At the r2SCAN0 level, zinc-blende CdSe shows an orientation-averaged shear modulus G of 16.5 GPa, a tensile modulus (isotropic) of 45.1 GPa, an aggregate Poisson's ratio of 0.362, a c11 of 67.0 GPa, a c12 of 48.2 GPa and a c13 of 48.2 GPa. In the lab, CdSe (F-43m) shows a Young's modulus of 53 GPa (film, on GaSb (211)B substrate, nanoindentation). In the lab, CdSe (P63mc) shows a shear modulus of 15.29 GPa (polycrystal, 295 K, from pulse-echo speeds of sound) and a Poisson's ratio of 0.37.
At the B3LYP level, sylvite (KCl) shows an E_form of -2.18 eV atom⁻¹. In the lab, KCl (Fm-3m) shows a formation enthalpy of -436.7 kJ/mol (cubic).
At the HSE06 hybrid DFT level, Sr2CuO2Cl2 (space group I4/mmm) (at the r2SCAN+D4 geometry) (remark: on the structure from r²SCAN+D4, of the electrons alone, at long wavelengths) shows a refractive index (RI) of 1.94 and an optical birefringence of 0.137.
According to LAK, Na3WO4Cl (space group P4/nmm) has a lattice parameter along the a axis of 7.409 Å and a lattice parameter c of 5.264 Å. Measurements on it find a = 7.518, c = 5.36 Å (293 K, diffraction).
At the r2SCAN+rVV10 with independent particles and r2SCAN+rVV10's gap level, α-GeSe (space group Pnma) (on the r2SCAN+rVV10 structure) shows an ε∞ of 13.4.
At the optB86b-vdW level, Tl2TeBr6 (space group P4/mnc) shows an E_form of -0.62 eV atom⁻¹.
According to LAK, half-Heusler TiCoSb (space group F-43m) has an orientation-averaged shear modulus G of 85.9 GPa, a tensile modulus (isotropic) of 215 GPa, an aggregate Poisson's ratio of 0.253, a c11 of 278 GPa, a c12 of 78.7 GPa and a c13 of 78.7 GPa. In experiments on it, the Young's modulus is 196 GPa (sound velocities).
At the BLYP level, ZnS2 (space group Pa-3) shows an E_form of -0.34 eV atom⁻¹.
At the B3LYP level, Gd2CuO4 (space group I4/mmm) shows a computed bandgap of 2.30 eV. In the lab, Gd2CuO4 (I4/mmm) shows an optical gap of 1.36 eV.
According to HSEsol, zinc-blende CdS (space group F-43m) has a computed bandgap of 2.03 eV. Measurements on it find a band gap of 2.42 eV (sphalerite, 298 K).
At the BLYP level, YCl3 (space group C2/m) (remark: it relaxed far from the starting structure) shows a cell volume per atom of 59.0 Å3/atom. As measured, it has a volume of 31.05 Å³/atom (diffraction).
At the rVV10 level, spinel ZnMn2O4 shows a cell volume per atom of 11.2 Å3/atom. Experiment gives it a volume of 10.80 Å³/atom (diffraction).
According to DFT (PBE), paramelaconite (Cu4O3) has an E_form of -0.49 eV atom⁻¹.
At the rev-vdW-DF2 level, Tl3TaS4 (space group I-43m) shows an E_form of -0.71 eV atom⁻¹.
According to r2SCAN+D3, 1T-NiTe2 (space group P-3m1) has a cell volume per atom of 22.4 Å3/atom. When it is measured, the volume is 22.94 Å³/atom (diffraction).
At the LAK level, beta-BeI2 shows a cell volume per atom of 35.2 Å3/atom. In the lab, it shows a volume of 33.01 Å³/atom (diffraction).